First-principles data

tetragonal LaPdMnGe<sub>2</sub> in I-4m2, No. 119, (110) in-plane biaxial strain of +2%; DFT-r2SCAN; volume 20.0 A^3/atom
monoclinic W<sub>3</sub>Te<sub>5</sub>S in Cm, No. 8; r2SCAN+rVV10; volume 24.8 A^3/atom
chalcostibite CuSbS<sub>2</sub> in Pnma, No. 62, uniaxially strained by +2.4% along [100]; r2SCAN+D3(BJ); volume 20.7 A^3/atom; vs lab value: unstrained CuSbS2 (Pnma): volume = 20.70 Å³/atom (diffraction)
tetragonal Si<sub>4</sub>C<sub>3</sub>Ge in I-42m, No. 121, at 2.5 GPa; DFT-r2SCAN; volume 12.4 A^3/atom